Simulation summary

Sn2S3Se in Pmc21, sheet, 1 layer by HSE06@PBE -> calculated lowest direct bandgap 1.854 eV
TiWMoNi in F-43m, (110) surface, 6.6 Å film by EAM (force field) -> surface formation energy 1.9 J/m^2
orthorhombic Bi₂O₂BrCl in Imma, isolated sheet, 1 ML by PBE+D3(BJ) -> cleavage energy 0.3 J/m^2
trigonal Ga₄N₂PAs in P3m1, neutral V_N (site 2 of 2), 32-atom host supercell by DFT (PBE) -> DOS near EF (about ±0.4 eV) 0.134 states/eV per atom
monoclinic Zn₂Mg₅O₇ in C2/m, neutral V_O (next to 4 Mg and 2 Zn), 42-atom supercell, elemental reference states by revTPSS (remark: doubtful: it includes the strain energy of another functional's geometry) -> E_f 5.5 eV
orthorhombic gallium (Ga) in Cmce, (010) facet, 7.6 Å thick by DFT (PBE) (remark: doubtful: it includes the strain energy of another functional's geometry) -> surface formation energy 0.7 J/m^2 [observed: Ga (Cmce): mean surface energy 0.767 J/m² (283 to 293 K)]
Ni3In in Pm-3m, (111) surface, 8.6 Å film by DFT (PBE) -> DOS near EF (about ±0.2 eV) 1.117 states/eV per atom, spin polarisation near the Fermi level -53.59 %, maximum local spin moment 0.303 μ_B
Mg4Se3Te in Cm, (010) surface, 8.6 Å film by DFT-LDA (remark: doubtful: it includes the strain energy of another functional's geometry) -> surface formation energy 0.5 J/m^2
SnTiS₂Te₂, isolated sheet by r2SCAN+D3(BJ)-ATM -> DOS near EF (about ±0.4 eV) 0.330 states/eV per atom
tetragonal Co₃Nb₂Ta in P4/mmm, vanadium substituting for niobium, site fraction 1/8 by DFT (PBEsol) -> DOS near EF (about ±0.4 eV) 1.191 states/eV per atom, spin polarisation near the Fermi level -4.12 %, net spin magnetization integrated over the cell 19.41 μ_B, maximum local spin moment 1.331 μ_B
orthorhombic CoMnF₄(100) surface in Cmmm, 6.7 Å thick by r2SCAN meta-GGA (remark: not the ground state) -> VBM depth below vacuum 5.1 eV
iridium (Ir), film with its surfaces parallel to the (001) planes, with a thickness of about 10 Å by DFT (PBE) -> vacuum work function 5.5 eV
monoclinic IrTi₃Si₄ in Pm, Ga_Si (site 1 of 4), 6.25% Ga doping by DFT (PBE) -> DOS near EF (about ±0.4 eV) 0.574 states/eV per atom
hexagonal boron nitride (BN) in P6̄m2, isolated sheet, 4-layer-thick film by HSE06@PBE (remark: doubtful) -> electron affinity 1.0 eV [observed: BN (cubic, F-43m): electron affinity -0.3 eV]
rhombohedral MgSiTe₃ in R3m by DFT-LDA (remark: doubtful: it includes the strain energy of another functional's geometry) -> heat of formation -0.2 eV/atom
orthorhombic ordered PtGe₀.₅Si₀.₅(100) surface in Pmma, 9.8 Å thick by rev-vdW-DF2 -> DOS near EF (about ±0.2 eV) 0.182 states/eV per atom
SnSi2Ge3 in P3m1 by HSE06 hybrid DFT -> calculated band gap 0.5 eV
triclinic Sn₆Ge₃Si₅ in P1, neutral V_Si (next to 1 Ge and 3 Si), 28-atom supercell, elemental reference states by MACE-MPA-0 (machine-learned potential) -> E_f 1.2 eV
orthorhombic AlSc₂As₃ in Immm by DFT (PBEsol) -> calculated band gap 0.0 eV
α-HGaO2 in Pnma by DFT (PBEsol) -> cell volume per atom 8 Å3/atom [observed: volume 8.21 Å³/atom (303 K, diffraction)]
monoclinic yttrium chloride (YCl₃) in C2/m by DFT-LDA -> calculated lowest direct bandgap 4.418 eV
Ta2WCN2 in Amm2, (010) surface, 17.5 Å film by r2SCAN meta-GGA -> vacuum work function 4.3 eV
cubic cesium hexachlorogermanate (Cs₂GeCl₆) in Fm3̄m, (111) facet, 22.8 Å thick by DFT-LDA -> mean nearest-neighbor separation 2.558 angstrom, vertical distance between the film's topmost and bottommost nuclei 19.90 angstrom, minimum nearest-neighbour distance 2.288 angstrom
monoclinic Al₅Cu₂Ag₂Ni in Cm by DFT (PBEsol) -> unit cell dimension a 12.13 angstrom, unit cell dimension b 4.079 angstrom, lattice parameter c 7.181 angstrom
germanium telluride (GeTe), film with its surfaces parallel to the (112̄0) planes, about 13 Å thick, with cadmium in place of the outermost germanium by DFT (PBE) -> electron affinity 4.2 eV
hexagonal MnZr₆Te₂ in P6̄2m by HSE06 hybrid DFT -> magnetic moment per atom 0.2 μB per atom
monoclinic ordered In₀.₇₅Al₀.₂₅P(010) surface in Cm, 10.3 Å thick by revPBE -> calculated band gap 1.2 eV [observed: In0.75Al0.25P (alloy, P63mc): band gap 2.05 eV (nanostructure, 300 K, cathodoluminescence)]
L12 scandium trialuminide, neutral Nᵢ, 32-atom supercell, Sc-rich conditions by PET-OMAD-S (machine-learned potential) -> E_f -1.0 eV
orthorhombic CaSrGe in Pnma, neutral V_Ca, 24-atom supercell, elemental reference states by DFT-LDA (remark: doubtful: it includes the strain energy of another functional's geometry) -> E_f 2.7 eV
rhombohedral Bi₂MnTe₄ in R3̄m, isolated sheet, 1 ML by SevenNet-l3i5+D3(BJ) (machine-learned potential) -> cleavage energy 0.5 J/m^2
trigonal Zn₆S₅Se in P3m1, As_S (site 5 of 5), site fraction 1/20 by HSEsol (remark: doubtful: a missing or small moment may come from starting with too little spin, or none) -> calculated largest eigenvalue gap in the neighborhood of the Fermi level 2.377 eV, net spin magnetization integrated over the cell 0.000 μ_B, maximum local spin moment 0.000 μ_B
cubic TaSTe in F4̄3m by DFT-LDA (remark: doubtful) -> DOS near EF (about ±0.4 eV) 0.644 states/eV per atom